DFT results

According to HSE03, lithium cobalt rhodium oxide (Li2CoRhO4) (space group C2/m) has a computed lowest direct bandgap of 2.912 eV.
According to AM05, ordered Ga0.5Al0.5N (space group P3m1) has a computed lowest direct bandgap of 2.797 eV.
At the GFN1-xTB (tight binding) level, Ge1 N4 Si2 (space group Pm) ((001) biaxial strain, ε∥ = +1.6%, ε⊥ = 0) shows a computed lowest direct bandgap of 3.668 eV.
At the rev-vdW-DF2 level, GaAlO3 (space group Cm) (-1.5% uniaxial strain along [001]) shows a computed lowest direct bandgap of 3.241 eV. As measured, GaAlO3 (alloy, R-3c) has a band gap of 6.45 eV (film, XPS energy-loss onset).
According to rSCAN, SnSi3Ge4 (space group Amm2) (-1% biaxial strain in the (010) plane) (remark: doubtful: the gap is so narrow that the bands may be crossed or inverted) has a computed lowest direct bandgap of 0.160 eV.
According to HSE06@PBE, lead zinc telluride (PbZnTe2) (space group P3m1) has a computed lowest direct bandgap of 1.786 eV.
According to PBE, CdHfO3 (space group R3c) (on the lattice of ZnHfO3) has a computed lowest direct bandgap of 2.821 eV.
At the PBE level, hafnium zirconium titanium oxide (Hf2ZrTiO8) (space group I-42m) (-0.8% axial strain in the [100] direction) shows a computed lowest direct bandgap of 3.462 eV.
At the GW (G₀W₀@PBE) level, open-framework Si (Si24) (space group Cmcm) shows a computed lowest direct bandgap of 1.106 eV. When Si (Cmcm) is measured, the smallest direct gap is 1.39 eV (powder, optical absorption edge).
According to HSE06@PBE, Ruddlesden-Popper Ba2PbO4 (space group I4/mmm) has a computed lowest direct bandgap of 3.104 eV.
According to HSE06@PBE, Na3AsS4 (space group I-43m) (on the lattice of Na3PS4) has a computed lowest direct bandgap of 2.480 eV.
According to PBE0@PBE, Hf1 O8 Si2 Sn1 (space group P3m1) has a computed lowest direct bandgap of 5.567 eV.
According to RPBE, indium fluoride (InF3) (space group P-3m1) (keeping the LuF3 lattice) has a computed lowest direct bandgap of 2.788 eV. Experimentally, unstrained InF3 (R-3c) has a band gap of 8.2 eV.
At the PW91 level, a sheet of GeSSe (remark: doubtful: the gap is so narrow that the bands may be crossed or inverted) shows a computed lowest direct bandgap of 0.693 eV.
According to GW (G₀W₀@PBEsol), Ge1 N2 O1 Si1 (space group P2_1) ((100)-plane biaxial strain: -0.75%) has a computed lowest direct bandgap of 5.832 eV.
At the HSE06@PBE level, a free-standing 2D crystal of zirconium tin sulfide (ZrSnS4) (uniaxial strain of +3% in the sheet plane, transverse to the shortest primitive vector, no Poisson relaxation) shows a computed lowest direct bandgap of 1.795 eV.
According to PBE0, Al1 As1 In1 Sb1 (space group R3m) has a computed lowest direct bandgap of 1.050 eV.
At the revPBE level, As1 Ga1 In1 P1 (space group Cm) (+1.5% axial strain in the [010] direction) shows a computed lowest direct bandgap of 0.561 eV.
According to PBE, magnesium hafnium zirconium oxide (Mg2HfZrO6) (space group P4/mmm) has a computed lowest direct bandgap of 0.733 eV.
At the PBEsol level, rubidium silver oxide (RbAg3O2) (space group P-3m1) (keeping the CsAg3O2 lattice) shows a computed lowest direct bandgap of 1.328 eV.
According to rev-vdW-DF2, ordered W0.25Mo0.75Te2 (space group Imm2) (+1% axial strain in the [100] direction) has a computed lowest direct bandgap of 0.940 eV.
According to GW (G₀W₀@PBE), ordered In0.5Sc0.5N (space group P3m1) ((0001)-plane biaxial strain: +1%) has a computed lowest direct bandgap of 2.106 eV.
At the PBE0 level, Ge3Si5 (space group P3m1) shows a computed lowest direct bandgap of 2.035 eV.
According to rSCAN, a free-standing 2D crystal of Bi1 Sb1 Te3 (+0.75% in-plane biaxial strain) has a computed lowest direct bandgap of 1.131 eV.
At the LDA level, Si3Ge3N8 (space group Pm) (+1% biaxial strain in the (001) plane) shows a computed lowest direct bandgap of 3.247 eV.
At the PBEsol level, cubic LaAlO3 ((001)-plane biaxial strain: +1.6%) shows a computed lowest direct bandgap of 3.332 eV. Measurements on unstrained LaAlO3 (R-3c) find a band gap of 5.6 eV (single crystal, optical measurement).
At the HSE03 level, Al1 B1 P2 (space group R3m) shows a computed lowest direct bandgap of 2.199 eV.
According to HSE06@PBE, gallium aluminum indium nitride (Ga3AlIn2N6) (space group P31m) (-1.5% axial strain in the [1-100] direction) has a computed lowest direct bandgap of 2.364 eV.
According to PBEsol, calcium lead hafnium oxide (CaPbHf2O6) (space group Amm2) (under 5 GPa pressure) has a computed lowest direct bandgap of 3.103 eV.
At the HSE06@PBE level, YGe2SbTe5 (space group P3m1) (at 4 GPa) (remark: doubtful: the step to a band edge, which was taken from another method's bands, may not hold here) shows a computed lowest direct bandgap of 0.493 eV.
At the PBEsol level, Cd2HgTe3 (space group P3m1) (remark: doubtful: the gap is so narrow that the bands may be crossed or inverted) shows a computed lowest direct bandgap of 0.040 eV.
According to revPBE, pyrite-type MgTe2 (space group Pa-3) ((111)-plane biaxial strain: -1.5%) has a computed lowest direct bandgap of 1.106 eV.